First-principles data

DFT-r2SCAN run on MgNiO2 [P4/mmm] finished: calculated E_g^dir = 2.49 eV
DFT-r2SCAN run on Li7Rh [P-6m2] finished: E_f = 0.00 eV per atom
r2SCAN+D4 run on (C7H13N)(CBr4) [R3m] finished: average volume per atom = 12.6 Å^3/atom
r2SCAN linear response, mean field run on KPdF3 [Pm-3m] finished: mean-field T_N from linear-response exchange constants = 1102 K
DFT-PBE run on LiCa4As2Te [I4/mcm] finished: total magnetic moment per atom = 0.12 μB/atom
DFT-HSE06 run on alpha-quartz GeO2 [P3121] finished: average volume per atom = 14.1 Å^3/atom [lab value: volume 13.53 Å³/atom (diffraction)]
DFT-r2SCAN run on Ta4VAs4P [P6_3/mmc] finished: total magnetic moment per atom = 0.00 μB/atom
r2SCAN+rVV10 run on Sn2SbSe2I3 [Cmc2_1] finished: E_f = -0.39 eV per atom
BEEF-vdW run on Na2Co2SnSe5 [C2] finished: crystal density = 4.07 g/cm³
DFT-r2SCAN run on EuRhAs [Pnma] finished: average volume per atom = 19.8 Å^3/atom
DFT-HSE06 run on RbZnScTe3 [Cmcm] finished: calculated band gap E_g = 1.72 eV
DFT-PBE run on Gd2MoO4N [C2/m] finished: maximum local moment m_max = 6.79 Bohr magnetons, μ_0M_s = 0.00 T, energy gain of the FM state over the most stable alternative spin configuration = -6.4 meV per magnetic atom
DFT-r2SCAN run on La2Re2O7 [Fd-3m] finished: E_f = -2.57 eV per atom
DFT-r2SCAN run on EuAgIn [Imm2] finished: maximum local moment m_max = 6.88 Bohr magnetons, μ_0M_s = 0.00 T, magnitude of the spin polarisation of the Fermi-level density of states = 0.0 %, energy gain of the FM state over the most stable alternative spin configuration = -10 meV per magnetic atom
DFT-r2SCAN run on LiClO4 [Pnma] finished: E_f = -0.65 eV per atom [lab value: formation enthalpy -381 kJ/mol (298.15 K, evaluated thermochemical table)]
DFT-PBE run on Zr3Nb6Ga [P4/mmm] finished: E_f = -0.08 eV per atom
DFT-HSE06 run on Rb3Mg2Cl2F9 [I4/mmm] finished: calculated band gap E_g = 5.17 eV
DFT-r2SCAN run on SrCr2Se4 [Imma] finished: E_f = -1.19 eV per atom
DFT-HSE06 run on BaFeSi2O6 [I4/m] finished: Heyd–Scuseria–Ernzerhof (HSE06) energy gap E_g = 4.27 eV
r2SCAN+U run on Rb2MgCrF6 [Pmc2_1] finished: total magnetic moment per atom = 0.00 μB/atom
DFT-PBE run on Tm2MgPt2 [P4/mbm] finished: average volume per atom = 21.6 Å^3/atom
DFT-r2SCAN run on Sc2PtSn [Pnma] finished: crystal density = 7.96 g/cm³, formation energy with respect to competing phases = 16 meV per atom, cohesive energy E_c = 5.28 eV per atom, density of states at the Fermi energy = 0.15 per eV per atom
DFT-r2SCAN run on ScCo3 [Pm-3m] finished: maximum local moment m_max = 1.52 Bohr magnetons, μ_0M_s = 0.86 T, magnitude of the spin polarisation of the Fermi-level density of states = 86 %, energy gain of the FM state over the most stable alternative spin configuration = 124 meV per magnetic atom
DFT-PBE run on K3TeBr2 [P-62m] finished: total magnetic moment per atom = 0.00 μB/atom
DFT-PBE run on LiOsRh2 [Imm2] finished: average volume per atom = 13.7 Å^3/atom
r2SCAN+rVV10 run on BaCN2 [I4/mcm] finished: E_f = -0.99 eV per atom [lab value: BaCN2 (phase not stated): formation enthalpy -266.9 kJ/mol]
HSEsol run on K10Pd5Cl24 [P4/mmm] finished: E_f = -1.42 eV per atom
DFT-r2SCAN run on Zn3N2 [P6/mmm] finished: crystal density = 2.73 g/cm³, cohesive energy E_c = 2.48 eV per atom [lab value: Zn3N2 (Ia-3): density 6.2 g/cm³ (powder)]
DFT-r2SCAN run on FeRuTe4 [P2/m] finished: crystal density = 8.32 g/cm³, formation energy with respect to competing phases = 20 meV per atom, cohesive energy E_c = 3.56 eV per atom
DFT-r2SCAN run on PtGeSe [Pca2_1] finished: bulk modulus = 134 GPa
DFT-PBE run on WCr3B4 [Imm2], spin polarization neglected finished: E_f = -0.48 eV per atom
r2SCAN+rVV10 run on TlTaS3 [Pnma] finished: crystal density = 6.96 g/cm³, formation energy with respect to competing phases = -36 meV per atom, cohesive energy E_c = 4.94 eV per atom